When B2 NiGa is calculated with PET-OMATPES (a learned potential that was trained on r²SCAN), at its own relaxed structure and not DFT's, the volume per atom is 12 A^3/atom. As measured, NiGa (Pm-3m) has a volume of 12.02 Å³/atom (diffraction).

We ran B3LYP on spinel Sn3N4 (Fd-3m) and found that its theoretical E$_g$ (direct) is 1.69 eV. In experiments on it, the band gap is 1.6 eV (γ, spinel, direct, approximate).

We ran DFT (r2SCAN) on orthorhombic K$_4$Nb$_6$O$_{17}$ (Pna2$_1$, orthorhombic) (remark: without LO-TO splitting) and found that its ω$_{max}$(Γ) is 918 1/cm.

We ran DFT-PBEsol on orthorhombic BaMgF$_4$ (Cmc2$_1$, orthorhombic) (remark: of the electrons alone, at long wavelengths) and found that its refr. index is 1.53 and its n$_{max}$ − n$_{min}$ is 0.0329. When it is measured, the refractive index is 1.4674 (single crystal, greatest principal value).

When chalcostibite CuSbS2 (Pnma) is calculated with r²SCAN0 (remark: without LO-TO splitting), the ω$_{max}$(Γ) is 363 1/cm. As measured, CuSbS2 (orthorhombic chalcostibite, Pnma) has a highest zone-centre phonon of 332 cm⁻¹ (film, Raman spectroscopy).

When Mg4Nb2O9 (P-3c1) is calculated with HSE06+D3, the enthalpy of formation is -2.9 eV atom⁻¹. Measurements on Mg4Nb2O9 (P-3c1) find a formation enthalpy of -4424 kJ/mol (powder, DSC heat of reaction of MgO with Nb2O5).

When zinc-blende BP is calculated with r²SCAN+D4, the lattice parameter a is 4.521 angstrom. Experiment gives BP (F-43m) a = 4.54 Å (cubic).

We ran RPBE on marcasite-type RuAs$_2$ (Pnnm, orthorhombic) and found that its enthalpy of formation is -0.3 eV atom⁻¹.